Simulation summary

## Zr3S3SeTe2 (space group Cm), +3% biaxial strain in the (001) plane, other dimensions held
LDA results
electronic density of states near the Fermi level (within about 0.2 eV): 0.503 states/eV per atom

## hexagonal SrPt5 intermetallic (space group P6/mmm, No. 191)
LDA results
electronic density of states near the Fermi level (within about 0.2 eV): 0.583 states/eV per atom

## tetragonal Cs2SeI4 (space group I4/mmm, No. 139)
HSE06 results
remark: without LO-TO splitting
top zone-centre optical mode: 138 cm^-1

## hexagonal lithium tantalum selenide LiTaSe2 (space group P-6m2, No. 187)
SCAN results
mean atomic volume: 18.4 Å³ per atom

## monoclinic potassium magnesium zirconium sulfide K2MgZrS4 (space group P2/m, No. 10)
HSE06 results
theoretical energy gap: 2.13 eV

## orthorhombic zirconium ruthenium oxide ZrRu3O8 (space group Immm, No. 71), lattice fixed to that of TiRu3O8
PBEsol results
electronic density of states near the Fermi level (within about 0.4 eV): 0.569 states/eV per atom

## 2H-WS2, ε_[11-20] = +1.5%, uniaxial
r²SCAN+D3(BJ) results
mean atomic volume: 18.1 Å³ per atom
measured: unstrained WS2 (P63/mmc): volume 17.68 Å³/atom (diffraction)

## NiAgIn4 (space group P4/mmm)
r²SCAN+rVV10 results
mean atomic volume: 21.2 Å³ per atom

## orthorhombic nickel germanide NiGe (space group Pmmn, No. 59)
r²SCAN results
mean atomic volume: 12.9 Å³ per atom
measured: NiGe (Pnma): volume 13.40 Å³/atom (diffraction)

## cubic MnCoNiTl intermetallic (space group F-43m, No. 216), lattice fixed to that of MnCoNiSn
LDA+SOC results
electronic density of states near the Fermi level (within about 0.2 eV): 0.628 states/eV per atom
highest spin magnetic moment among all atomic sites: 3.271 μB
largest orbital moment magnitude on any atom: 0.067 μB

## wolframite NiWO4, biaxially strained by +3% in the (100) plane, cell otherwise fixed
r²SCAN results
remark: not the ground state
total magnetic moment per atom: 0.33 μB/atom

## monoclinic Pt2GeO6 (space group C2/m, No. 12)
mBEEF results
remark: doubtful: it includes the strain energy of another functional's geometry
ΔEf: -0.99 eV per atom